First-principles data

| Formula | Space group | Theory | Result | measured |
|---|---|---|---|---|
| Ag | - | DFT-PBEsol | volume 17 Å³/atom | volume = 16.87 Å³/atom (diffraction) |
| NiCuAl₂ | P4/mmm | DFT-PBEsol | density of states within about 0.2 eV of the Fermi level 0.223 states/eV per atom; mean Fermi velocity 9.326 10⁵ m/s; shear modulus (Hill average) 69.40 GPa; Young's modulus (Hill average) 180.7 GPa; elastic constant C11 200.2 GPa; elastic constant C12 128.1 GPa | - |
| TaRuRhCu | P4mm | DFT-PBEsol | formation energy -0.3 eV/atom | - |
| NbWC | P4/nmm | DFT-r2SCAN | density 12.20 g/cm³; mean distance to the nearest neighbour 2.100 Å; lattice constant a 3.211 Å; lattice constant c 7.623 Å; mean distance from the W site to its first shell of neighbours 2.075 Å | - |